Task: estimate the WC result for Nb4W4Al23Zn (I4/mmm).
Answer: average DOS within approximately ±0.4 eV of the Fermi level 0.352 states/eV per atom

Q: What does DFT (r2SCAN) give for BaN2 (C2/c)?
A: The volume per atom is 18.5 Å^3/atom.
Experimentally, it has a volume of 18.37 Å³/atom (295 K, diffraction).

Task: estimate the PET-MAD-S 1.6 (machine-learned potential) result for Na₈Tl₂ClF₇Br₂ (#6).
Answer: elastic-constant Debye temperature T_D 239.5 K

Q: What does PET-OMat-S (machine-learned potential) give for Ge₅C₃ (#8)?
A: The enthalpy of formation is 0.60 eV atom⁻¹.